* surface reaction PH3_ads → PH2_ads + H_ads on CoSi2(110), Co/Si termination: harmonic transition-state theory on r2SCAN+rVV10//rev-vdW-DF2 (remark: the same calculation in rev-vdW-DF2 missed its lab check on barriers) log10 of the forward rate constant in s⁻¹ (200 °C) 4.9, log10 of the forward rate constant in s⁻¹ (300 °C) 6.2, log10 of the forward rate constant in s⁻¹ (400 °C) 7.1, log10 of the backward rate constant in s⁻¹ (300 °C, per site at unit coverages) 4.4, log10 of the reaction probability per collision from the gas (300 °C) 0.0
* cubic Y2O3 in Ia-3, Ca on Y's site next to Zr on Y's site, charge -1, spin 1/2, on the Y site with 6 O at a mean 2.28 Å and the Y site with 6 O at a mean 2.28 Å, about C1 symmetry, nucleus: O with 1 Zr at 2.15 Å and 3 Y at 2.25 to 2.32 Å, 2.15 Å from the atom with the most spin: r2SCAN on HSE06 geometries (remark: in a test radical the isotropic part was over 25% off the all-electron value) isotropic ¹⁷O hyperfine coupling a -13.8 MHz, axial ¹⁷O hyperfine coupling b (A∥ = a + 2b) -4.78 MHz
* a shorted capacitor of wurtzite ZnO (0001) between RhAl(110) electrodes, 8 cation planes thick, CsCl-type RhAl strained to fit the film, abrupt single-domain model: r2SCAN+rVV10 (remark: the same calculation in HSE06 missed its lab check; the electrode is strained by up to 6.0%; carriers spilled into the film in r2SCAN+rVV10, so barriers and fields reflect a pinned band edge, not the interface) electron barrier (interface that the polarization points away from) -1.00 eV, electron barrier (interface that the polarization points toward) 0.23 eV, hole barrier (interface that the polarization points away from) 2.19 eV, hole barrier (interface that the polarization points toward) 0.96 eV
* cleavage of AlHCl* into AlH* and Cl* on the Al/Cu-terminated (101) surface of θ-phase CuAl2: harmonic transition-state theory on rev-vdW-DF2 (remark: this method missed its lab check on barriers) log10 of the forward rate constant in s⁻¹ (200 °C) 8.6, log10 of the forward rate constant in s⁻¹ (300 °C) 9.3, log10 of the forward rate constant in s⁻¹ (400 °C) 9.7, log10 of the backward rate constant in s⁻¹ (300 °C, per site at unit coverages) 10.0
* β-Ga2O3, substitutional Ba impurity at the Ga site, tetrahedral Ga site, charge -1, no free-carrier scattering, 1e20 defects/cm³, 300 K, relaxation-time approximation: r2SCAN + T-matrix and Boltzmann transport (remark: this method missed its lab check on dopants that give free carriers; the defect's scattering is probably a little low) phonon frequency (below which 50% of the heat is carried) 2.3 THz, phonon mean free path (below which 50% of the heat is carried) 34 nm
* gas-phase abstraction Ni(N,N,N',N'-tetramethylethylenediamine)Cl2 + NH2 → Ni(CH3N(CH3)CH2CHN(CH3)CH3)Cl2 + NH3, tmeda: tetramethylethylenediamine: ωB97X-D3(BJ) (remark: spin-contaminated) reaction entropy at 298 K and 1 bar 16.0 J/(mol K), zero-point contribution to the reaction enthalpy 3.5 kJ/mol
* amorphous In-Ga-Zn-O (In:Ga:Zn = 2:1:1), In atom (bonded to 5 O; 3.95 Å from the defect) at an O vacancy (charge +2; the missing O was bonded to 2 Ga and 1 Zn; nearest metals Ga at 1.8 Å, Zn at 1.9 Å, Ga at 2.7 Å, Ga at 2.7 Å and Ga at 3.4 Å): r2SCAN (remark: not checked against measurements; a learned potential made the glass; without the cell's charged background, about 0.2 eV higher per unit of positive charge; with the core hole its sign may differ) initial-state In 1s binding-energy shift (relative to its element's mean in the defect-free film) 0.10 eV, initial-state In 1s binding-energy shift (relative to the same atom without the defect) 0.33 eV
* wurtzite Al0.67Sc0.33N(0001) film sandwiched between two W(110) electrodes under short-circuit boundary conditions, 8 cation planes thick, ordered alloy with zigzag chains of the rarer cation, bcc W strained to fit the film, abrupt single-domain model, with 1/3 N added for each outermost cation at its top interface, polarized toward the top interface: TASK on r2SCAN+rVV10 geometries (remark: not checked against measurements) out-of-plane electric field in the film (negative if it opposes the polarization) 3.9 MV/cm
* bare α-Al2O3(1-102), ordered monolayer of the amine C4H11N (R-NH2 → RNH2*, R = butyl), 4.11 molecules per nm², 1 per cell: rev-vdW-DF2 (remark: this kind of calculation missed its lab check) monolayer thickness (from the uncoated surface's top atom to the molecules', not counting H) 5.2 Å
* amorphous In-Ga mixed oxide with a molar In-to-Ga ratio of 1:5, Ga atom (bonded to 4 O; 2.53 Å from the defect) at interstitial H (charge +1; as a hydroxyl; nearest metals Ga at 2.4 Å, Ga at 2.5 Å, Ga at 2.7 Å, Ga at 2.7 Å and In at 3.5 Å): r2SCAN (remark: such values missed their lab check; a learned potential made the glass; includes a lasting rearrangement of the glass) quadrupole coupling C_Q of ⁷¹Ga -27.4 MHz, field-gradient asymmetry η 0.72
* hexagonal GaN, complex of a substitutional O impurity at the N site and H at an interstitial site, net spin 1 μB at charge +1 and 0 μB at charge 0, in a metastable form at charge +1: DD-r2SCAN (remark: one charge is never the lowest (negative U); the pair isn't bound at some charges; such values missed their lab check) emission width at 0 K (electron capture at charge +1) 0.59 eV
* surface reaction SiHBr2(a) → SiBr2(a) + H(a) on the Si termination of HfSi(210) (unit cell axes b < c < a): r2SCAN+rVV10//rev-vdW-DF2 (remark: the same calculation in rev-vdW-DF2 missed its lab check) activation barrier from the adsorbed reactant 0.86 eV
* the reaction NH3* + F* → NH2* + HF* on Si-terminated ZrSi2(021) (axes c < a < b): harmonic transition-state theory on rev-vdW-DF2 (remark: this method missed its lab check on barriers) log10 of the forward rate constant in s⁻¹ (200 °C, per site at unit coverages) 2.4, log10 of the forward rate constant in s⁻¹ (300 °C, per site at unit coverages) 4.2, log10 of the forward rate constant in s⁻¹ (400 °C, per site at unit coverages) 5.4, log10 of the backward rate constant in s⁻¹ (300 °C, per site at unit coverages) 7.8
* gaseous MoCl(PMe3)2, name: chlorobis(trimethylphosphine)molybdenum: G0W0@ωB97X-D3(BJ)//ωB97X-D3(BJ) (remark: not checked against measurements) binding energy of occupied level 7 (counted from the highest, with levels of like energy grouped) 9.9 eV, binding energy of occupied level 8 (counted from the highest, with levels of like energy grouped) 10.1 eV, binding energy of occupied level 9 (counted from the highest, with levels of like energy grouped) 10.4 eV, binding energy of occupied level 10 (counted from the highest, with levels of like energy grouped) 11.1 eV, binding energy of occupied level 11 (counted from the highest, with levels of like energy grouped) 11.4 eV, binding energy of occupied level 12 (counted from the highest, with levels of like energy grouped) 11.8 eV
* zinc-blende GaAs, complex of a Ga-on-As antisite defect and the As vacancy, in its lowest form at each charge: HSE06 lowest principal value of the elastic dipole (positive if it expands the crystal) (charge 0) -11.4 eV, middle principal value of the elastic dipole (positive if it expands the crystal) (charge 0) -1.2 eV, highest principal value of the elastic dipole (positive if it expands the crystal) (charge 0) 4.0 eV
* amorphous In-Ga mixed oxide with a molar In-to-Ga ratio of 1:1, Ga atom (bonded to 5 O; to 4 O without the defect; 2.48 Å from the defect) at interstitial H (charge -1; as a hydroxyl; nearest metals Ga at 2.3 Å, Ga at 2.5 Å, In at 2.6 Å, Ga at 2.6 Å and In at 2.9 Å): r2SCAN (remark: not checked against measurements; a learned potential made the glass; metals trap two of the electrons, and in HSE06 such forms are almost never as stable as charge +1; includes a lasting rearrangement of the glass; without the cell's charged background, about 0.2 eV higher per unit of positive charge; with the core hole its sign may differ) initial-state Ga 1s binding-energy shift (relative to its element's mean in the defect-free film) -0.20 eV, initial-state Ga 1s binding-energy shift (relative to the same atom without the defect) -0.19 eV
* aminated monoclinic HfO2(001), with 3.8 bridging NH2 and 3.8 bridging OH per nm², recoil ejection of O from the surface, kick along the outward normal to the O atom, which has 3 O-Hf bonds to the surface and lies 2.63 Å below the highest atom, 1.06 nm² cell at 0 K: PBEsol on r2SCAN geometries (remark: not checked against measurements) frozen-atom removal energy (to take neutral O far away with every atom frozen) 10.10 eV
* GaF3 in the amorphous phase, reaction Ga(C2H5)3* → Ga vacancy + Ga(C2H5)3(g) at a top Ga atom (originally bonded to 5 F), 1.39 nm² cell: RPBE//r2SCAN+rVV10 (remark: not checked against measurements; a state may be metastable; one site of one small amorphous model) desorption energy of the etch product 1.23 eV
* amorphous SiO2 (1.4 free OH per nm²), reaction Si(hfac)3* + Hhfac(g) → Si(hfac)4* + H* (on O) at a top Si atom (originally bonded to 4 O), 1.45 nm² cell: HSE06-D3(BJ)//r2SCAN+rVV10 (remark: not checked against measurements; a state is an ion pair, not a neutral adsorbed molecule; a state may be metastable; another Si also takes a fifth neighbour, which the equation doesn't show; crowded by its periodic images; one patch of a glass that a learned potential made; the site is in a strained three-membered ring; the surface is metastable, as it has a lower form) reaction energy of the ligand's uptake 0.30 eV
* HfZrO4 in Pc, monoclinic, complex of a substitutional Ga impurity at the Hf site and a substitutional La impurity at the Zr site, polar orthorhombic phase, Hf and Zr in alternate (001) planes, charge -2: r2SCAN (remark: such values missed their lab check) initial-state O 1s binding-energy shift from the perfect crystal (one atom 3.9 Å from the defect's centre) -0.49 eV, initial-state O 1s binding-energy shift from the perfect crystal (one atom 4.1 Å from the defect's centre) -0.46 eV
* Nb diffusion along the Σ7 (21-30)[0001] symmetric tilt grain boundary in hcp Ru: PBEsol (remark: the same calculation in r2SCAN missed its lab check; may depend on the cell's width) migration barrier of the Nb interstitial or interstitialcy (along [0001]) 2.37 eV, migration barrier of the Nb interstitial or interstitialcy (along [4-510]) 4.09 eV
* amorphous In-Zn mixed oxide with a molar In-to-Zn ratio of 2:1, O atom (bonded to 3 In; 3.99 Å from the defect) at an O vacancy holding one H (charge -1; as H on metal; the missing O was bonded to 3 In; nearest metals In at 1.8 Å, In at 2.0 Å, In at 3.0 Å, In at 3.5 Å and Zn at 3.5 Å): r2SCAN (remark: not checked against measurements; a learned potential made the glass; it may ionize in a larger cell; metals trap two of the electrons, and in HSE06 such forms are almost never as stable as charge +1; includes a lasting rearrangement of the glass; without the cell's charged background, about 0.2 eV higher per unit of positive charge; with the core hole its sign may differ) initial-state O 1s binding-energy shift (relative to its element's mean in the defect-free film) -0.23 eV, initial-state O 1s binding-energy shift (relative to the same atom without the defect) -0.05 eV
* Dy2O3 in Ia-3, interstitial Co: r2SCAN distance from the Co atom to its nearest neighbour, O (charge +4) 1.95 Å, distance from the Co atom to its nearest neighbour, O (charge +3) 2.01 Å, distance from the Co atom to its nearest neighbour, O (charge +2) 1.93 Å, distance from the Co atom to its nearest neighbour, O (charge +1) 2.24 Å, distance from the Co atom to its nearest neighbour, O (charge -1) 1.83 Å
* NiSi2 in Fm-3m, cubic, fluorite-type structure: PBEsol lattice constant a 5.393 Å; vs experimental value: a = 5.406 Å (cubic Fm-3m, diffraction)
* amorphous Ga-Zn mixed oxide with a molar Ga-to-Zn ratio of 1:2, O vacancy (charge +1; the missing O was bonded to 1 Ga and 2 Zn; nearest metals Ga at 1.6 Å, Zn at 1.9 Å, Zn at 2.1 Å, Ga at 2.9 Å and Zn at 3.4 Å): LAK on r2SCAN geometries (remark: not checked against measurements; a learned potential made the glass; this form is never the stable one in HSE06) standard deviation of the whole ESR pattern from In, Ga and H hyperfine splittings 103.6 mT, standard deviation of the whole ESR pattern from In, Ga and H hyperfine splittings (without the nucleus that adds most) 3.0 mT, participation ratio of the spin (as a share of a cell of about 160 atoms) 0.039
* diamond cubic Si in Fd-3m, Sb on Si's site next to interstitial Si, net spin 0 μB at charge +1 and 1 μB at charge 0, in a metastable form at charge +1: HSE06 (remark: it has rearranged away from the named sites; such barriers missed their lab check, and real ones can be far lower) classical capture barrier from the configuration-coordinate curves (hole capture at charge 0) 0.20 eV, Marcus capture barrier (hole capture at charge 0) 0.13 eV
* the reactant complex of the gas-phase abstraction Rh(EtCp)(cod) + CH3 → Rh(cyclo[C(CHCH3)CHCHCHCH])(cod) + CH4, doublet; cod: 1,5-cyclooctadiene: ωB97M-V//ωB97X-D3(BJ) (remark: not checked against measurements) enthalpy at 298 K relative to the separated reactants -3.1 kJ/mol
* P-for-Si substitution in the near-interface region of SiO2 on polar-oriented 4H-SiC, 1.4 Å into the 4H-SiC from interface 2, the C face, (000-1), of 4H-SiC against SiO2, at a site bonded to 4 C: HISS (remark: one site in one model; one charge is only metastable; the same calculation in HSE06 missed its lab check) transition level above valence band of 4H-SiC (+1/-1) 4.38 eV
* rearranged configuration of F- and NH-bearing amorphous Si3N4, one impact of a neutral 15 eV Ar atom, incident along the normal, aimed at a point 0.1 Å from the highest Si atom, on a line that passes 0.69 Å from F 0.6 Å above the top and 0.10 Å from Si 0.8 Å below the top, slab at 0 K, depths below the host's highest atom, negative above it: r2SCAN molecular dynamics (remark: one trajectory, not a mean; a learned potential made the glass) gain in potential energy (at 235.3 fs) 5.14 eV, gain in potential energy (at 316.3 fs) 4.15 eV
* hydroxylated monoclinic ZrO2(001) with 7.5 bridging OH/nm², reaction O-Hf(NMe2)3* + H2O → O-Hf(NMe2)2(OH)* + HNMe2 (co-reactant's ligand exchange; following O-H* + Hf(NMe2)4 → O-Hf(NMe2)3* + HNMe2; the grafted Hf is bonded to two O and one OH of the surface), 1.07 nm² cell: HSE06-D3(BJ)//r2SCAN+rVV10 (remark: r2SCAN+rVV10 missed its lab check on barriers; the path ends above the lowest product, and the step's own rise may be far lower) overall barrier (largest rise from any state to a later one, desorption included) 1.08 eV
* PtAl2 in Fm-3m, cubic, fluorite-type structure, under a constant hydrostatic pressure of 4 GPa, in tension along [111], other stresses relaxed, stress and strain counted from the hydrostatic state: r2SCAN (remark: past the first instability in r2SCAN) transverse strain (along [1-10], at 30% tensile strain) -9.0 %, transverse strain (along [1-10], at 32.5% tensile strain) -9.3 %, transverse strain (along [1-10], at 33.8% tensile strain) -9.5 %, transverse strain (along [1-10], at 35% tensile strain) -9.6 %, transverse strain (along [1-10], at 36.2% tensile strain) -9.8 %, transverse strain (along [1-10], at 37.5% tensile strain) -10.3 %
* zircon (ZrSiO4), Pt at an interstitial site, with the pure elements as reservoirs: HSE06 (remark: a lower state may be missing; a hybrid suits this metal reservoir poorly; not checked against measurements) formation energy with Fermi level in mid gap 6.15 eV, most stable charge with Fermi level in mid gap 0.00 e, formation energy with Fermi level at valence band top (charge +4) -2.88 eV, formation energy with Fermi level at valence band top (charge +3) -1.44 eV, formation energy with Fermi level at valence band top (charge +2) 0.12 eV, formation energy with Fermi level at valence band top (charge +1) 3.13 eV